cubic La4Pt3 (I-43d, No. 220) by DFT-PBE -> volume 27.6 Å³/atom
orthorhombic CuSi2P3 (Imm2, No. 44) by DFT-PBE -> volume 18.2 Å³/atom
KBa2O (Cmme) by DFT-PBE -> volume 54.9 Å³/atom
K4H2S (R-3m) by r2SCAN+rVV10 -> volume 28.2 Å³/atom
hexagonal TiOF2 (P6mm, No. 183) by r2SCAN+U -> volume 15.5 Å³/atom
orthorhombic Na2MnCl4 (Pbam, No. 55) by DFT-r2SCAN -> volume 22.5 Å³/atom [measured: volume 22.66 Å³/atom (diffraction)]
half-Heusler HfPdSn (F-43m) by DFT-PBE -> volume 21.5 Å³/atom [measured: volume 20.83 Å³/atom (diffraction)]
rhombohedral Th2Ti4H13 (R3, No. 146) by DFT-r2SCAN -> volume 8.6 Å³/atom
Nb2Br5Cl3 (Cc) by r2SCAN+D4 -> volume 27.6 Å³/atom
monoclinic Lu4CuFe2O12 (C2, No. 5) by r2SCAN+U -> volume 11.4 Å³/atom
hexagonal BaPd3Si2 (P6/mmm, No. 191) by DFT-r2SCAN -> volume 18.8 Å³/atom
tetragonal La2EuS2F4 (I4/mmm, No. 139) by DFT-r2SCAN -> volume 18.1 Å³/atom
monoclinic KHgBO3 (P2_1/m, No. 11) by DFT-r2SCAN -> volume 15.4 Å³/atom
tetragonal RbNaS (P4/nmm, No. 129) by r2SCAN+rVV10 -> volume 27.2 Å³/atom [measured: volume 27.78 Å³/atom (diffraction)]
hexagonal Ti3V2Si3 (P6_3/mcm, No. 193) by DFT-r2SCAN -> volume 14.2 Å³/atom
Na3CrCl6 (P-31c) by r2SCAN+U -> volume 24.1 Å³/atom
tetragonal NH4NiCl3 (I4/mcm, No. 140) by DFT-r2SCAN -> volume 12.5 Å³/atom
rhombohedral Li3MgPd4Bi2 (R3m, No. 160) by DFT-r2SCAN -> volume 17.2 Å³/atom
monoclinic Li2V2O5(SO4) (Cc, No. 9) by r2SCAN+U -> volume 13.0 Å³/atom
TlAuI2 (C2/m) by DFT-HSE06 -> volume 48.0 Å³/atom
double perovskite Sr2CrNbO6 by DFT-r2SCAN -> volume 12.2 Å³/atom
rhombohedral Cu3NbSe3S (R3m, No. 160) by DFT-r2SCAN -> volume 22.2 Å³/atom
rhombohedral Ta2CS2 (R-3m, No. 166) by HSE06+D3 -> volume 14.8 Å³/atom
tetragonal Rb2MoI2Cl4 (I4/mmm, No. 139) by r2SCAN+U+rVV10 -> volume 32.4 Å³/atom